DFT results

With GGA-PBE, we obtain for a two-dimensional crystal of Sn3V2O8 (biaxially strained in plane by +2.4%) an effective mass of electrons of 1.29 m_0.

In experiments on unstrained VO2 (P42/mnm), the volume is 9.77 Å³/atom (diffraction). With MACE-MPA-0 (machine-learned potential), we obtain for vanadium dioxide(R) ((001)-plane biaxial strain: +2.4%) a volume of 11 Å3/atom.

Calculations on TaTi2SnSe8 in P2/m with GGA-PBE yield a calculated electronic band gap of 0.0 eV.

Calculations on L10 titanium aluminide ((100)-plane biaxial strain: +2.4%) with r²SCAN yield an electronic density of states near the Fermi level (within about 0.2 eV) of 0.805 states/eV per atom, an avg. Fermi velocity vF of 4.060 10⁵ m/s, a ΔE vs. the undeformed cell of 13.07 meV per atom and an average of the two in-plane principal stresses (tension taken as positive) of 5.405 GPa.

With HSE06, we obtain for berlinite aluminum phosphate (under 20 GPa) a calculated lowest direct band-gap energy E_dir of 8.355 eV.

With RPBE, we obtain for PbRuO3 in Pm-3m (at 10 GPa) a net magnetization of 0.3 Bohr magnetons per atom.

With LDA, we obtain for InGaSb2 in No. 156 ((0001)-plane biaxial strain: -3%) a lowest zone-centre optic mode frequency (negative when imaginary) of 29.75 cm^-1.

Calculations on Na2LiS3 in No. 38 with PET-OMat-S+D3(BJ) (machine-learned potential) yield a volume of 20 Å3/atom.

With PBE0, we obtain for Al3As2Sb in No. 119 (using the Ga3As2Sb cell parameters) a calculated lowest direct band-gap energy E_dir of 2.603 eV.

Calculations on PdNi3SiGe3 in No. 6 ([100] axis strained uniaxially by +2.4%) with PW91 yield an electronic density of states near the Fermi level (within about 0.2 eV) of 0.311 states/eV per atom.

Calculations on TaSnSe4 in P-3m1 (+3% biaxial strain in the (0001) plane) with PBE+D3(BJ) yield a volume of 24 Å3/atom.

Calculations on InBSb2 in No. 160 with LAK yield an electronic density of states near the Fermi level (within about 0.2 eV) of 0.126 states/eV per atom.

With GGA-PBE, we obtain for lithium cobalt phosphate (LiCoPO4) in No. 148 (remark: not the ground state) a theoretical density of 3.327 g/cm^3, an average nearest-neighbor distance of 1.664 Å, a unit-cell edge length a of 4.869 Å, a c-axis lattice parameter of 23.46 Å and an average distance from the Co site to its 6 nearest neighbors of 2.117 Å.

With LDA, we obtain for VCl2 in C2/m (-3% biaxial strain in the (001) plane, other dimensions held) (remark: doubtful) an effective mass of electrons of 1.45 m_0.

Calculations on palladium antimonide (PdSb) in No. 194 (wurtzite input cell) with GGA-PBEsol (remark: doubtful) yield an avg. Fermi velocity vF of 6.515 10⁵ m/s.

Calculations on LaAgSeTe in P21/c with PBEsol+D3(BJ) yield a compression modulus of 63 GPa.